At the AM05 level, sursassite (Mn2Al3Si3O11(OH)3) shows an isotropic modulus of rigidity of 75.6 GPa, an effective isotropic Young modulus Y of 190 GPa, an aggregate Poisson's ratio of 0.260, an elastic tensor component C11 of 208 GPa, an elastic tensor component C12 of 87.2 GPa and an elastic tensor component C13 of 77.8 GPa. According to PBE0, Pb2Nb2O3(SeO3)4 [C2/c] has an average volume per atom of 16.0 Å3/atom. As measured, it has a volume of 15.45 Å³/atom (293 K, diffraction). At the HSE06+D3 level, kesterite-type Cu2ZnGeS4 shows an average volume per atom of 18.1 Å3/atom. According to PBE0, KCu3S2 [C2/m, #12] has a calculated direct band gap of 2.26 eV. In the lab, it shows a band gap of 1.46 eV (powder, UV-vis absorption). At the DFT-PBE level, YAlO3 [Pnma, #62] (remark: of the electrons alone, at long wavelengths) shows a refractive index of 2.03 and a refractive index anisotropy (Δn) of 0.0360. Experiment gives YAlO3 (Pnma) a refractive index of 1.95 (single crystal, at 370 nm, Ce-activated) and a size of the birefringence of 0.017 (single crystal, at 589 nm). At the r²SCAN+rVV10 level, rocksalt RbI shows a longitudinal sound velocity of 2.38 km s⁻¹, a transverse elastic wave velocity of 1.28 km s⁻¹ and a Debye temperature of 107 K. Experiment gives it a longitudinal speed of sound of 2.245 km/s (298 K), a transverse speed of sound of 1.198 km/s (298 K) and a Debye temperature of 119 K. According to DFT-r2SCAN, zircon-type YbVO4 has a cohesive energy E_coh of 6.09 eV/atom. According to r²SCAN-L, NbI5 [P-1, #2] has a calculated direct band gap of 1.04 eV. According to PET-OMATPES (a learned potential that was trained on r²SCAN), at its own relaxed structure and not DFT's, Mn3O4 [I4_1/amd, #141] has an average volume per atom of 11.2 Å3/atom. When it is measured, the volume is 11.21 Å³/atom (diffraction). According to BLYP, zincblende CuCl has a frequency of the q = 0 transverse optical mode of 101 cm⁻¹. In experiments on CuCl (F-43m), the zone-centre TO phonon is 156 cm⁻¹. According to vdW-DF3-opt2, tetradymite-type Sb2Te2Se [R-3m] has a longitudinal sound velocity of 3.24 km s⁻¹, a transverse elastic wave velocity of 1.90 km s⁻¹ and a Debye temperature of 193 K. According to DFT-HSE06, alpha-Na2B4O7 has a lattice parameter along the a axis of 6.554 Å, a unit cell dimension b of 8.697 Å, a lattice constant c of 10.533 Å, an interaxial angle alpha of 93.18 deg, an angle β between lattice vectors a and c of 94.45 deg and a unit cell angle ∠(a, b) of 90.75 deg.